Simulation summary

Bi1 Cu1 Te2 (P-3m1); HSE06; computed band-gap energy 0.00 eV
Ge1 Hf1 Te4 (P2_1/m); rev-vdW-DF2; volume per atom 32.8 A^3/atom [expt.: Ge1 Hf1 Te4 (Cmc21): volume = 29.03 Å³/atom (290 K, diffraction)]
Co7 Ni1 (P-6m2), double counting: fixed, bands: pbesol, kelvin: 600; PBEsol+DMFT at 600 K with a fixed double counting; resistivity change with the assumed scattering rate scaled by 0.1 30 %; paramagnetic-state power factor at 600 K from dynamical mean-field theory 0.5 μW/(cm K²); paramagnetic-state electron thermal conductivity at 600 K from dynamical mean-field theory 34.0 W/(m K)
Ir1 Te3(110) surface (Pca2_1); r2SCAN+rVV10; WF 4.81 eV
PbAl2O4 (P21); an optimally tuned hybrid with spin-orbit coupling; computed band-gap energy 5.54 eV
N4 O1 Ta4 (I4/m); r²SCAN; volume per atom 11.1 A^3/atom
ordered Sc0.25Al0.75N (Amm2); a fit to the RPA's screening (on r2SCAN's bands); inverse screening length μ 1.38 Å⁻¹
As1 In2 Na2 Sb7 (P2_1/m); r²SCAN; heat of formation -0.25 eV atom⁻¹